- Au2AlGaS4 (I-4), on the lattice of Ag2AlGaS4: DFT (r2SCAN) average distance from each atom to its closest neighbor 2.346 Å, mean distance d_avg of the 4 nearest atoms from the Au site 2.540 Å
- gold lead arsenide AuPbAs (No. 156): HSE12s (remark: doubtful) average electron speed at the Fermi level 10.59 10⁵ m/s
- Zn₂Cd₃S₄Se (No. 160): DFT (LDA) E_form -0.70 eV/atom
- B33 NiTi (Cmcm), -1% biaxial strain in the (001) plane: hybrid DFT (HSE06) electronic DOS in a window of about ±0.2 eV centered on the Fermi energy 0.251 states/eV per atom, average electron speed at the Fermi level 4.009 10⁵ m/s, strain-induced change in total energy 1.590 meV/atom, average in-plane stress (tensile positive) -2.234 GPa
- SrAsH (No. 11): hybrid DFT (HSE06) E_form -0.81 eV/atom
- magnesium cadmium zinc selenide Mg₂CdZnSe₄ (No. 115): hybrid DFT (HSE06) (remark: doubtful: it includes the strain energy of another functional's geometry) E_form -1.11 eV/atom
- Zr₄C₂SSe (No. 187): HSE03+SOC electronic DOS in a window of about ±0.2 eV centered on the Fermi energy 0.184 states/eV per atom
- Hf2CS (R-3m), on the lattice of Hf2CSe: HSEsol theoretical energy gap 0.00 eV
- TiGaSi (Cmcm), at 6 GPa: DFT-PBEsol (remark: without LO-TO splitting) top zone-centre optical mode 423 cm⁻¹
- KZn2BO3Cl2 (R32), -0.75% biaxial strain in the (0001) plane: optB88-vdW theoretical energy gap 3.67 eV [measured: unstrained KZn2BO3Cl2 (R32): optical gap 6.39 eV (UV absorption)]
- B₂NP (No. 156): hybrid DFT (HSE06) E_form -0.30 eV/atom
- SrNiAuZn intermetallic (No. 160): DFT (r2SCAN) density 7.896 g/cm³, average distance from each atom to its closest neighbor 2.650 Å, length of lattice vector a 4.325 Å, unit-cell edge length c 15.91 Å, mean distance d_avg of the 6 nearest atoms from the Au site 2.611 Å
- In2B3As4Sb (Cm): MACE-MPA-0 (machine-learned potential) (remark: without LO-TO splitting) top zone-centre optical mode 441 cm⁻¹
- zinc-blende gallium(III) nitride, (110) in-plane biaxial strain of +2.4%: PBEsol+D3(BJ) strain-induced change in total energy 16.29 meV/atom, average in-plane stress (tensile positive) 9.466 GPa
- strontium indium niobium oxide Sr₂InNbO₆ (No. 225): DFT (r2SCAN) (remark: without LO-TO splitting) top zone-centre optical mode 859 cm⁻¹
- TiTe (Pnma): DFT (LDA) electronic DOS in a window of about ±0.2 eV centered on the Fermi energy 0.754 states/eV per atom